Simulation summary

Crystal & Symmetry & Case & observed & Method & Remark & Result \\
\hline
NdPdP & P63/mmc & - & - & r2SCAN meta-GGA & 4f moments left out & net spin moment 0.00 μB per atom \\
Cu3Au-type La3In & Pm-3m & - & - & DFT (PBEsol) & - & bulk modulus 44 GPa \\
Ti5C3As2 & R-3m & - & - & r2SCAN meta-GGA & - & shear elastic modulus 91 GPa; elastic modulus 237 GPa \\
Zr3Ni3N & No. 227 & - & - & r2SCAN meta-GGA & - & shear elastic modulus 96 GPa; elastic modulus 246 GPa \\
Zr10Sn7 & No. 162 & - & - & r2SCAN+rVV10 & - & cell volume per atom 22.5 Å3/atom \\
Mg2Zn5 & No. 191 & spin polarization neglected & - & r2SCAN meta-GGA & - & E_f -0.04 eV per atom \\
La2Cu15Zn2 & No. 166 & - & - & r2SCAN meta-GGA & - & calculated energy gap 0.00 eV \\
1T-hafnium(IV) telluride & No. 164 & - & - & r2SCAN+D4 & - & energy cost of exfoliation per unit area (ΔE_exf) 15.0 meV/Å²; exfoliation energy excluding the vdW contribution 5.14 meV/Å² \\
Ag3SeF2 & No. 71 & - & - & r2SCAN+rVV10 & - & cell volume per atom 16.4 Å3/atom \\
CaZnO2 & No. 62 & - & - & r2SCAN meta-GGA & - & shear elastic modulus 64 GPa; elastic modulus 160 GPa \\
Zn8Te7Se & No. 111 & - & - & r2SCAN+rVV10 & - & bulk modulus 54 GPa \\
Y2GeO5 & C2/c & - & - & HSE06 hybrid DFT & - & calculated energy gap 5.80 eV \\
Ag2CdGeTe3Se & No. 1 & (01-1) face & - & r2SCAN+rVV10 & - & surface energy per unit area 0.40 J/m2 \\
calcium magnesium nitride & No. 164 & - & - & r2SCAN meta-GGA & - & shear elastic modulus 82 GPa; elastic modulus 198 GPa \\
InNbO3 & No. 148 & gap: HSE06, wavelength: 589, thickness: 500 & - & r2SCAN with independent particles and HSE06's gap, where absorption reaches 1 per μm & by direct transitions alone, 0.67 eV above the indirect gap & photon energy at α = 1 × 10⁴ cm⁻¹ 2.20 eV \\
Fe5Co4 & No. 139 & (105) face & - & r2SCAN meta-GGA & - & surface energy per unit area 2.87 J/m2 \\
Na2BeSiO4 & No. 29 & (010) face, on: cation & - & r2SCAN meta-GGA & - & NH3 adsorption energy at a metal or metalloid cation site -0.74 eV \\
Ni2VO2(BO3) & No. 18 & - & - & r2SCAN+U & - & density 5.05 g/cm3; energy above the lowest-energy combination of other phases 27 meV atom⁻¹ \\
gamma-Ti3O5 & C2/c & - & Ti3O5 (C2/m): formation enthalpy = -2457.7 kJ/mol (298 K) & r2SCAN meta-GGA & - & E_f -3.23 eV per atom \\
barium metaniobate & No. 51 & - & BaNb2O6 (C2221): band gap = 3.84 eV (powder, diffuse reflectance) & r2SCANh & - & calculated energy gap 3.35 eV \\
Ag8Ga7SbO16 & No. 166 & - & - & HSE06 hybrid DFT & - & E_f -1.15 eV per atom \\
Mn3Co4Ga & No. 229 & (211) face & - & r2SCAN meta-GGA & - & WF 3.71 eV \\
Ir3Si5 & No. 14 & bromine in an interstitial position (Br_i) & - & the study of a defect (r2SCAN, against HSE06's band edges) & - & formation energy of the defect with the Fermi level at mid-gap, under growth conditions that favour it 5.76 eV; formation energy of the interstitial with the Fermi level at midgap, referenced to the pure element 4.68 eV \\
VMoO2 & Pc & - & - & r2SCAN+U & - & E_f -1.73 eV per atom \\